First-principles data

Formula	Space group	System	observed	Theory	Remark	Result
monoclinic barium bismuthate	C2/m	ε_biax = -1.2% in the (010) plane	BaBiO3 (monoclinic distorted perovskite, C2/m): a = 6.182, b = 6.136, c = 8.663 Å (ceramic, 300 K, X-ray powder diffraction, on the paper's own axes); unstrained BaBiO3 (orthorhombic): density = 7.88 g/cm³	r2SCAN	-	unit-cell parameter a 10.52 Å; unit cell dimension b 6.216 Å; c-axis lattice parameter 6.139 Å; density 7.994 g/cm^3; average nearest-neighbor distance 2.246 Å; minimum first-shell distance around O 2.114 Å
tetragonal Zn6K2O7	P42/mnm	ε_biax = +1.5% in the (100) plane	-	r2SCAN	-	c-axis lattice parameter 3.376 Å; density 4.858 g/cm^3; average nearest-neighbor distance 2.047 Å; minimum first-shell distance around O 1.872 Å; largest O–ligand distance in the first coordination shell 2.082 Å; lattice strain Δd/d0 of the (100) planes -1.209 %
hexagonal manganese bismuth (MnBi)	P63/mmc	ε_biax = -2.25% in the (11-20) plane	MnBi (P63/mmc): net moment = 2.05 μB/atom (at 5 K, by magnetometry, on a single crystal)	revTPSS	-	net magnetization 1.66 μ_B/atom
rhombohedral MgPbSeTe	R3m	-	-	HSE03	-	computed Eg 0.77 eV
BiHgSe2S	-	sheet	-	HSE06@PBE	-	ionization potential (IP) 5.60 eV
trigonal Mn3S2Te	P3m1	-	-	SevenNet-0 (machine-learned potential)	not the ground state	lowest optical phonon frequency at Γ (imaginary shown as negative) 46.48 cm⁻¹
monoclinic WTaTiN3	Pm	at 4.5 GPa	-	MACE-MPA-0 (machine-learned potential)	-	V/N 10.0 Å³ per atom
tetragonal RuTiLa2O6	P4/mmm	-	-	PBE	-	ΔEf -2.64 eV/atom
Sn3Si5	R3m	-1% biaxial strain in the (0001) plane	-	PBE	-	lattice strain Δd/d0 of the (0001) planes 0.436 %
ordered MoS1.5Se0.5	-	sheet, +1.5% uniaxial strain along the shortest lattice vector, other dimensions fixed	-	r2SCAN	-	average nearest-neighbor distance 2.424 Å; separation of the outermost nuclei along the surface normal 3.244 Å; minimum first-shell distance around Mo 2.395 Å; largest Mo–ligand distance in the first coordination shell 2.535 Å
orthorhombic MoNb3O8	Cmmm	ε_biax = -1% in the (100) plane	-	PBEsol	doubtful	E_strain 4.778 meV atom⁻¹; average in-plane normal stress (+ tensile, − compressive) -6.467 GPa
HfZr3S8	Amm2	-	-	PBEsol	-	computed Eg^dir 0.841 eV
orthorhombic CoFeB2	Pmn21	-	-	LDA	-	net magnetization 0.26 μ_B/atom
orthorhombic ordered Zr0.5Ti0.5O2	Cmmm	+1.6% biaxial strain parallel to (100), zero out-of-plane strain	-	LDA	-	E_strain 10.60 meV atom⁻¹; average in-plane normal stress (+ tensile, − compressive) 9.043 GPa
hexagonal Ni3Ti3Ge2Si	P-6	-	-	optB88-vdW	-	ΔEf -0.65 eV/atom
stannite copper manganese tin sulfide	I-42m	-	-	PBE	-	V/N 21.1 Å³ per atom
tetragonal ordered Sr0.5Ca0.5HfO3	P4/mmm	-	-	r2SCAN	doubtful: it includes the strain energy of another functional's geometry	ΔEf -3.65 eV/atom
marcasite-type RuAs2	Pnnm	-	-	PBEsol	-	computed Eg^dir 0.795 eV
trigonal HgPbS2	P3m1	-	-	LDA	-	V/N 28.5 Å³ per atom
hexagonal Al2NP	P-6m2	at 2 GPa	-	PET-MAD-S 1.6+D3(BJ) (machine-learned potential)	-	V/N 15.8 Å³ per atom
trigonal Cd3S2Se	P3m1	ε_biax = -2% in the (0001) plane	-	PBE	-	V/N 26.7 Å³ per atom
tetragonal Ga4Na	I4/mmm	ε_biax = -2.4% in the (001) plane	-	r2SCAN	-	mean density of states in a window of roughly ±0.2 eV centred on EF 0.166 states/eV per atom; E_strain 9.153 meV atom⁻¹; average in-plane normal stress (+ tensile, − compressive) -3.040 GPa
rhombohedral Cu3Co	R-3m	ε_biax = -4.5% in the (11-20) plane	-	MEAM (force field)	-	E_strain 40.82 meV atom⁻¹; average in-plane normal stress (+ tensile, − compressive) -12.60 GPa
rhombohedral magnesium peroxide (MgO2)	R-3m	+3.6% shear deformation between [1-100] and [0001]	MgO2 (Pa-3): optical gap = 4.41 eV (nanostructure, UV-Vis absorption)	PBE	-	computed Eg^dir 2.323 eV
monoclinic WHfO4	Pc	+2.4% shear deformation between [001] and [010]	-	PBE	-	mean density of states in a window of roughly ±0.4 eV centred on EF 0.336 states/eV per atom
monoclinic Ni2PdPtGe4	Pm	[010] axis strained uniaxially by -2.4%	-	PBEsol	-	V/N 14.6 Å³ per atom
tetragonal NiCo2Ir	P4/mmm	at 16 GPa	-	r2SCAN	doubtful	V/N 11.2 Å³ per atom
B1 lithium hydride	-	-	formation enthalpy = -21.6 kcal/mol, or -0.468 eV/atom (rock-salt)	SCAN	-	ΔEf -0.48 eV/atom
PdAu3	I4/mmm	-0.75% uniaxial strain along [001]	-	r2SCAN	-	computed Eg 0.00 eV
trigonal Zn2CdMg3O6	P3m1	ε_biax = -1% in the (0001) plane	-	PBE	-	lattice strain Δd/d0 of the (0001) planes 0.953 %
trigonal In3PAsSb	P3m1	-	-	PBEsol	-	lowest optical phonon frequency at Γ (imaginary shown as negative) 30.16 cm⁻¹
CuTeMoO6	-	sheet	-	r2SCAN	-	electron band mass 2.59 mₑ